Co₄FeMnTi₂ (#123) by DFT (r2SCAN) => maximum atomic magnetic moment μ_max 3.45 μB, μ_0M 1.27 T, absolute spin polarisation at the Fermi level 71 %, energy of the lowest non-ferromagnetic order relative to the ferromagnetic state 105 meV per magnetic atom
NpTlO₃ (#221) by DFT (r2SCAN) => maximum atomic magnetic moment μ_max 1.84 μB, μ_0M 0.00 T
CrTmTeO₆ (#163) by r2SCAN+U (remark: 4f moments left out) => maximum atomic magnetic moment μ_max 2.42 μB, μ_0M 0.00 T, energy of the lowest non-ferromagnetic order relative to the ferromagnetic state -6 meV per magnetic atom
Ga₄PdMn (#125) by DFT (r2SCAN) => maximum atomic magnetic moment μ_max 3.70 μB, μ_0M 0.00 T, absolute spin polarisation at the Fermi level 0.0 %, energy of the lowest non-ferromagnetic order relative to the ferromagnetic state -33 meV per magnetic atom
MoFeF₆ (#87) by r2SCAN+U => maximum atomic magnetic moment μ_max 4.07 μB, μ_0M 0.19 T, energy of the lowest non-ferromagnetic order relative to the ferromagnetic state -73 meV per magnetic atom
MnNaB₂O₅ (#2) by r2SCAN+U => maximum atomic magnetic moment μ_max 3.34 μB, μ_0M 0.50 T, energy of the lowest non-ferromagnetic order relative to the ferromagnetic state 1 meV per magnetic atom
Fe₃NiO₅F (#14) by r2SCAN+U => maximum atomic magnetic moment μ_max 3.87 μB, μ_0M 0.00 T, energy of the lowest non-ferromagnetic order relative to the ferromagnetic state -194 meV per magnetic atom
Ag₁₅Co₂O₃ (#164) by DFT (r2SCAN) => maximum atomic magnetic moment μ_max 0.40 μB, μ_0M 0.03 T, absolute spin polarisation at the Fermi level 30 %
Ni₃Mg₅Li₂O₁₀ (#2) by DFT (r2SCAN) (remark: the magnetic order is undecided) => maximum atomic magnetic moment μ_max 1.28 μB, μ_0M 0.26 T, absolute spin polarisation at the Fermi level 100 %, energy of the lowest non-ferromagnetic order relative to the ferromagnetic state 0.0 meV per magnetic atom
PbNa₃Cl₆ (#14) by r2SCAN+rVV10 (remark: the magnetic order is undecided) => maximum atomic magnetic moment μ_max 0.19 μB, μ_0M 0.05 T, energy of the lowest non-ferromagnetic order relative to the ferromagnetic state 0.0 meV per magnetic atom
BaNi₂P₂O₈ (#148) by DFT (r2SCAN) => maximum atomic magnetic moment μ_max 1.68 μB, μ_0M 0.00 T, energy of the lowest non-ferromagnetic order relative to the ferromagnetic state -9 meV per magnetic atom [measured: ordered moment = 2 μB (for Ni, 4.2 K, neutron diffraction)]
Pb₃Yb₇O₂ (#139) by DFT (r2SCAN) => maximum atomic magnetic moment μ_max 0.21 μB, μ_0M 0.06 T, absolute spin polarisation at the Fermi level 91 %, energy of the lowest non-ferromagnetic order relative to the ferromagnetic state 0.0 meV per magnetic atom
Fe2O2(OH)Cl·H2O (P21) by DFT-PBE => maximum atomic magnetic moment μ_max 3.27 μB, μ_0M 0.00 T, energy of the lowest non-ferromagnetic order relative to the ferromagnetic state -498 meV per magnetic atom
Zr₂HfEuN₄ (#166) by DFT (r2SCAN) => maximum atomic magnetic moment μ_max 6.53 μB, μ_0M 0.00 T, absolute spin polarisation at the Fermi level 0.0 %, energy of the lowest non-ferromagnetic order relative to the ferromagnetic state -15 meV per magnetic atom
Li3OsO4 (I4/mmm) by DFT (r2SCAN) => maximum atomic magnetic moment μ_max 1.11 μB, μ_0M 0.00 T
TbTe (Pm-3m) by DFT-PBE (remark: 4f moments left out) => maximum atomic magnetic moment μ_max 0.26 μB, μ_0M 0.11 T, absolute spin polarisation at the Fermi level 7 %, energy of the lowest non-ferromagnetic order relative to the ferromagnetic state 8.9 meV per magnetic atom